DFT results

| formula | symmetry | system | functional | remark | result | experiment |
|---|---|---|---|---|---|---|
| cubic CuPdAs | #216 | - | PBEsol+DMFT | - | max. long-lived d moment (PM state) 0.019 Bohr magnetons; maximum equal-time d-shell moment 0.757 Bohr magnetons; mass enhancement m*/m 1.022 | - |
| tetragonal tantalum digermanide (TaGe<sub>2</sub>) | #129 | - | mBEEF | - | cell volume per atom 16 A^3/atom | TaGe2 (P6222): volume 15.79 Å³/atom (diffraction) |
| bronze-phase titanium dioxide | - | shear strain of +1.5% between the [001] and [010] directions | r²SCAN | - | mean distance to the closest neighbouring atom 1.850 Å; shortest Ti–neighbor distance in the first coordination shell 1.764 Å; longest Ti–neighbour distance in the first coordination sphere 2.132 Å | - |
| monoclinic ZnCdSn<sub>3</sub>O<sub>8</sub> | #8 | uniaxial strain ∥ [010]: +1.5% | GGA-PBEsol | without LO-TO splitting | top zone-centre optical mode 644 cm-1 | - |
| tetragonal Al<sub>2</sub>Se<sub>5</sub> | #87 | uniaxial strain ∥ [100]: -1% | AM05 | - | strain energy per atom 0.414 meV atom⁻¹; applied uniaxial stress (σ > 0 for tension) -0.458 GPa | - |
| monoclinic GdY<sub>3</sub>O<sub>4</sub>F<sub>4</sub> | #8 | - | SevenNet-0 (machine-learned potential) | - | cell volume per atom 14 A^3/atom | - |
| orthorhombic Mn<sub>4</sub>Fe<sub>3</sub>Ni | #42 | - | MACE-MPA-0 (machine-learned potential) | - | cell volume per atom 11 A^3/atom | - |
| trigonal Ti<sub>3</sub>PtSe<sub>8</sub> | #164 | - | HSE06+D3(BJ) | - | density of electronic states g(E) within roughly 0.4 eV on either side of the Fermi level 0.173 states/eV per atom | - |
| monoclinic Hf<sub>3</sub>SnO<sub>8</sub> | #3 | - | PBEsol+D3(BJ)-ATM | - | calculated bandgap energy 3.9 eV | - |
| cubic PtCd<sub>2</sub> | #225 | - | LDA+SOC | without LO-TO splitting | top zone-centre optical mode 149 cm-1 | - |
| Rh3Cd2Sb | P-3m1 | - | HSE12s+SOC | - | calculated bandgap energy 0.0 eV | - |
| trigonal Cs<sub>2</sub>KYNb<sub>2</sub>O<sub>8</sub> | #156 | - | GGA-PBEsol | - | formation energy per atom -2.7 eV per atom | - |
| orthorhombic RbLiCdSeS | #20 | - | r²SCAN | - | low-frequency dielectric constant 10 | - |
| tetragonal Sc<sub>3</sub>Ti<sub>3</sub>W<sub>2</sub>Zn<sub>4</sub> | #139 | - | PET-OMat-S (machine-learned potential) | doubtful: the cell and its end members may not have kept one structure | energy of mixing ΔE<sub>mix</sub> (reference states: Ti<sub>3</sub>WZn<sub>2</sub> and Sc<sub>3</sub>WZn<sub>2</sub>, both in space group P4/mmm) 23.66 meV atom⁻¹ | - |
| tetragonal BaSrSn | #129 | - | GGA-PBEsol | - | cell volume per atom 41 A^3/atom | - |
| cubic Zr<sub>3</sub>Ga | #223 | in the Ti<sub>3</sub>Ga lattice | GGA-PBEsol | - | density of electronic states g(E) within roughly 0.2 eV on either side of the Fermi level 0.923 states/eV per atom | - |
| trigonal Al<sub>6</sub>NP<sub>4</sub>As | #156 | - | r²SCAN | - | theoretical density 2.709 g/cm3; mean distance to the closest neighbouring atom 2.259 Å; lattice parameter a 3.779 Å; lattice parameter c 18.57 Å; average distance from the Al site to the atoms in its nearest-neighbour shell 2.316 Å | - |
| GaAl5 | P-3m1 | - | GGA-PBEsol | - | (ρλ)_c 5.343 10⁻¹⁶ Ω m² | - |
| trigonal NaLiCdO<sub>2</sub> | #156 | under biaxial strain of -1.5% in the (11-20) plane | MACE-MPA-0 (machine-learned potential) | - | strain energy per atom 2.178 meV atom⁻¹; average in-plane stress (tensile positive) -1.837 GPa | - |
| tetragonal Na<sub>3</sub>BiSe<sub>4</sub> | #121 | - | GGA-PBEsol | - | cell volume per atom 33 A^3/atom | - |
| tetragonal CaSn<sub>2</sub>Se<sub>3</sub> | #139 | - | r²SCAN | - | cell volume per atom 27 A^3/atom | - |
| monoclinic Cs<sub>4</sub>HCl<sub>2</sub>Br | #10 | - | HSE | - | calculated bandgap energy 4.2 eV | - |
| tetragonal BaCoNiSb<sub>2</sub> | #119 | - | HSE | doubtful: it relaxed to a cell whose proportions differ from the given one's by over 8% | calculated bandgap energy 0.0 eV | - |
| tetragonal BaPdGe<sub>3</sub> | #107 | pressurized to 2 GPa | r²SCAN | - | density of electronic states g(E) within roughly 0.2 eV on either side of the Fermi level 0.373 states/eV per atom | - |
| orthorhombic PtPdNi<sub>2</sub> | #65 | - | LDA (VWN) | - | magnetic moment 0.5 μB/atom | - |
| tetragonal Sr<sub>2</sub>PtH<sub>4</sub> | #139 | under biaxial strain of +1% in the (001) plane | r²SCAN | without LO-TO splitting | top zone-centre optical mode 2064 cm-1 | - |
| monoclinic Sc<sub>4</sub>Zr<sub>3</sub>TiIn<sub>4</sub> | #12 | - | r²SCAN | - | theoretical density 5.948 g/cm3; mean distance to the closest neighbouring atom 2.953 Å; lattice parameter a 15.07 Å; cell parameter along the b axis 5.012 Å; lattice parameter c 8.691 Å; β (conventional cell) 125.2 deg | - |
| orthorhombic Ga<sub>2</sub>Al<sub>2</sub>As<sub>3</sub>Sb | #42 | - | r²SCAN | - | m<sub>h</sub>* (harmonic average over directions) 0.188 m0 | - |
| monoclinic ZnCd<sub>2</sub>HgS<sub>3</sub>Se | #6 | - | r²SCAN | - | cell volume per atom 25 A^3/atom | - |
| hexagonal lithium peroxide | #194 | - | r²SCAN | - | cell volume per atom 8 A^3/atom | volume 8.47 Å³/atom (diffraction) |
| tetragonal NbMoCo<sub>6</sub> | #123 | - | r²SCAN | - | magnetic moment 0.7 μB/atom | - |
| monoclinic GeTiO<sub>4</sub> | #13 | in the GeSiO<sub>4</sub> lattice | HSE | - | calculated bandgap energy 4.4 eV | - |